Calculated properties

GGA-PBE run on rhombohedral CdPb₃Se₂S₂ (R3̄m), superlattice period 4 + 4 finished: effective mass of electrons = 0.15 m_0
GGA-PBEsol run on antiperovskite Li₃OBr (Pm3̄m) finished: atomic volume = 12 Å3/atom; vs expt.: volume 13.35 Å³/atom (diffraction)
MS2 run on rhombohedral Zr₃Hf₃C₂N₂ (R3), superlattice period 1 + 1 (remark: doubtful: it includes the strain energy of another functional's geometry) finished: ΔHf = -1.1 eV per atom
GGA-PBE run on monoclinic Ni₂PdCo (P2/m) finished: magnetization M = 0.9 μB/atom
SevenNet-l3i5 (machine-learned potential) run on MnNi6Co (Amm2) finished: Debye temperature derived from elastic moduli = 467.8 K
HSE run on orthorhombic CuCsS₂ (Cmcm) finished: calculated bandgap energy = 1.7 eV
MS2 run on Pd (remark: doubtful) finished: DOS within ~0.4 eV of EF = 1.549 states/eV per atom
GGA-PBEsol run on orthorhombic CrTaP₂ (Imm2) finished: DOS within ~0.4 eV of EF = 0.591 states/eV per atom
GGA-PBE run on Sc2PBi (R-3m) finished: atomic volume = 23 Å3/atom
PET-OMat-S (machine-learned potential) run on rhombohedral CdSnSeS (R3̄m), superlattice period 2 + 2 finished: atomic volume = 24 Å3/atom
rev-vdW-DF2 run on C, ultrathin sheet, bilayer, 0° twist, C at the hollow site (remark: doubtful) finished: work function = 4.5 eV
r²SCAN run on orthorhombic PtPdSr (Imma), superlattice period 1 + 1 finished: DOS within ~0.4 eV of EF = 0.462 states/eV per atom